Simulation summary

Calculations on a 2D slab of WMoS$_{4}$ [Cmm2] (thickness 1 layer) with rVV10 yield an IP of 5.98 eV.
With r²SCAN, we obtain for LiSr4Ta2NbO12 [I4/mmm] a conduction-band effective mass of 0.88 m0.
Calculations on the (100) surface of MnFe7 [I4/mmm] (7.9 Å film) with PBEsol yield a computed energy band gap of 0.00 eV.
Measurements on SrTe (Fm-3m) find a smallest direct gap of 3.6 eV (optical spectroscopy). Calculations on SrTe [P6$_{3}$/mmc] with evGW0@PBEsol yield a computed minimum vertical band gap of 3.354 eV.
With HSE06, we obtain for neutral lithium at an interstitial site (Li$_{i}$) in V$_{5}$O$_{12}$ [P1] (supercell size: 34 atoms) a maximum host-atom displacement of 0.174 Å.
Calculations on Y4Ag2InGa [R-3m] with PET-OMAD-S (machine-learned potential) yield an E$_{form}$ of -0.48 eV/atom.
With HSE06, we obtain for scandium-site tungsten (W$_{Sc}$) in full-Heusler ScPd$_{2}$Sn (site fraction 1/8) a density of states N(E) averaged over approximately E$_{F}$ ± 0.4 eV of 0.308 states/eV per atom.
Calculations on rhodium-site ruthenium (Ru$_{Rh}$) in V$_{2}$WRh [P4/mmm] (site fraction 1/8) with AM05 yield a density of states N(E) averaged over approximately E$_{F}$ ± 0.4 eV of 1.059 states/eV per atom.
With HSE06, we obtain for a (101) thin film of TaAu (~8 Å slab cut parallel to {221} of the cubic parent structure, with Hg occupying the outermost Au sites) a WF of 4.29 eV.
Calculations on neutral tin on the lanthanum site (Sn$_{La}$) (6-fold site) in La$_{5}$Ga$_{2}$Sn [I4/mcm] (32 atoms per supercell, pure elements as reference) with r²SCAN yield an energy of formation of -0.60 eV.
Calculations on phosphorus-site selenium (Se$_{P}$) in BaSrPd$_{2}$P$_{2}$ [P$\bar{3}$m1] (site fraction 1/8) with MS2 (remark: doubtful: it includes the strain energy of another functional's geometry) yield a ΔE$_{sub}$ of -0.95 eV.
Calculations on selenium-site bromine (Br$_{Se}$) in CuIn$_{2}$AsSe$_{2}$ [I$\bar{4}$m2] (site fraction 1/10) with SOGGA yield a computed gap between the highest occupied and lowest unoccupied levels of 0.000 eV.
Calculations on Ta2NiAl3 [R-3m] with BEEF-vdW yield a density of states N(E) averaged over approximately E$_{F}$ ± 0.4 eV of 0.569 states/eV per atom.
With r²SCAN, we obtain for HfPd$_{2}$Cu (100) [I4/mmm] (slab thickness = 7.9 Å) a γ$_{surf}$ of 2.14 J/m^2.
With MACE-MPA-0 (machine-learned potential), we obtain for ScTiSnN [P6$_{3}$mc] an E$_{form}$ of -1.22 eV/atom.
With r2SCAN+D3(BJ), we obtain for MgCd$_{4}$Se$_{5}$ (100) [I$\bar{4}$] (slab thickness = 14.4 Å) an IP of 5.79 eV.